Experimentally, InP (P63mc) has a = 4.142, c = 6.801 Å (nanostructure, X-ray diffraction). Experimentally, unstrained InP (F-43m) has a density of 4.79 g/cm³ (theoretical density). wurtzite InP ([11-20] axis strained uniaxially by -1.6%) was studied in HSE06, where its a-axis length equals 4.168 Å, its length of lattice vector c equals 6.852 Å, its density equals 4.749 g/cc, its mean nearest-neighbor separation equals 2.543 Å, its shortest bond length from In to its first coordination sphere equals 2.543 Å and its longest In bond length in the first coordination shell equals 2.559 Å.
Within PBEsol, CdZn₆S₇ (space group R3m, #160) is found to have a static εr of 9.2.